Computed values

Formula & Symmetry & Case & Method & Remark & Volume per atom [Å³/atom] & expt. \\
\hline
FeMnNi & #107 & - & PET-OMat-S (machine-learned potential) & not the ground state & 11.3 & - \\
ZrSnS$_3$Se & #156 & - & PBE+D3(BJ) & - & 22.6 & - \\
SiGa & #216 & - & DFT-PBEsol & - & 21.7 & - \\
CsPbIBr$_2$ & #123 & - & DFT-PBE & - & 46.3 & - \\
pyrite-type MgTe$_2$ & - & ε$_{biax}$ = -1.5% in the (111) plane & PET-OMat-S+D3(BJ) (machine-learned potential) & - & 27.8 & unstrained MgTe2 (Pa-3): volume = 28.89 Å³/atom (diffraction) \\
In2PAs & P-4m2 & - & SevenNet-l3i5+D3(BJ) (machine-learned potential) & - & 27.0 & - \\
TiReS$_4$ & #187 & at 1.5 GPa & rev-vdW-DF2 & - & 17.7 & - \\
In$_2$AlAsBi$_2$ & #156 & at 2 GPa & DFT-PBEsol & - & 31.2 & - \\
anatase TiO$_2$ & - & - & PET-OMAD-S+D3(BJ) (machine-learned potential) & - & 11.1 & volume = 11.17 Å³/atom (diffraction) \\
LaLuSi$_2$O$_7$ & #5 & - & DFT-PBEsol & - & 13.4 & - \\
NbWO$_5$ & #107 & at 2 GPa & DFT-PBE & - & 18.4 & - \\
ordered Cd$_{0.25}$Zn$_{0.75}$S & #6 & - & DFT-PBEsol & - & 20.5 & - \\
Na$_2$H$_2$OS & #6 & - & SevenNet-l3i5 (machine-learned potential) & doubtful: it relaxed to a cell whose proportions differ from the given one's by over 8% & 14.9 & - \\
D022 VNi3 & I4/mmm & at 3 GPa & MACE-MPA-0 (machine-learned potential) & - & 11.2 & VNi3 (I4/mmm) at ambient pressure: volume = 11.14 Å³/atom (diffraction) \\
SnReS$_2$Se$_2$ & #156 & - & DFT (LDA) & - & 20.1 & - \\
TiGeN$_2$O & #8 & - & DFT-r2SCAN & - & 14.2 & - \\
rhombohedral double perovskite Ba$_2$BiTaO$_6$ & - & +2% axial strain in the [1$\bar{1}$00] direction & MACE-MPA-0 (machine-learned potential) & doubtful: the cells may differ in a second way, such as a distortion that only some of them made, so their differences needn't come from the stated change & 16.4 & - \\
Mg2HgPAs & P3m1 & - & DFT-PBE & - & 21.4 & - \\
α-Sn & Fd-3m & at 1.5 GPa & PET-OMAD-S (machine-learned potential) & - & 33.7 & Sn (Fd-3m) at ambient pressure: volume = 34.19 Å³/atom (diffraction) \\
beta-Si$_3$N$_4$ & - & -2% axial strain in the [1$\bar{1}$00] direction & PBEsol+D3(BJ) & - & 10.3 & unstrained Si3N4 (P63/m): volume = 10.39 Å³/atom (200 K, diffraction) \\
InGaS$_3$ & #161 & ε$_{biax}$ = -3% in the (0001) plane & DFT-r2SCAN & - & 19.4 & - \\
YLuO$_3$ & #156 & +2.4% axial strain in the [0001] direction & DFT-r2SCAN & - & 13.3 & - \\
Ba$_2$CeTiO$_6$ & #123 & - & DFT-PBEsol & - & 14.8 & - \\
WTiO$_4$ & #65 & at 8 GPa & PET-OMat-S (machine-learned potential) & doubtful: it relaxed to a cell whose proportions differ from the given one's by over 8% & 11.2 & - \\